Calculated properties

Compound	Symmetry	Theory	r2SCAN high-frequency relative permittivity	experiment
pseudobrookite-type MgTi2O5	-	r2SCAN	4.70	-
tetragonal ordered In0.5Al0.5Sb	I-42d	r2SCAN	12.02	-
zinc-blende ZnO	-	r2SCAN	4.49	ZnO (P63mc): electronic permittivity = 3.7 (optical frequencies)
orthorhombic YF3	Pnma	r2SCAN	2.57	electronic permittivity = 2.289 (along a, 295 K, polarized infrared reflectance)
spinel CdGa2O4	-	r2SCAN	4.11	-
Sn7Ge9O24	R3	r2SCAN	4.07	-
Rb3NbTeS3	P1	r2SCAN	3.89	-
tetragonal AlGeAsO6	P4_2nm	r2SCAN	3.83	-
eulytine (Bi4Si3O12)	-	r2SCAN	3.93	-
GaAlSb2	R3m	r2SCAN	12.50	-
monoclinic PbGaF7	P2_1	r2SCAN	2.84	-
monoclinic Ba4O(O2)3	C2/m	r2SCAN	3.49	-
LaTaO4	Pna21	r2SCAN	4.71	LaTaO4 (monoclinic P21/c): electronic permittivity = 4.63 (ceramic, 300 K, infrared reflectivity fit)
monoclinic ZnGa2GeAsP3	Cm	r2SCAN	10.45	-
rhombohedral Y2BiScO6	R-3	r2SCAN	4.68	-
triclinic Hf8O15	P1	r2SCAN	5.39	-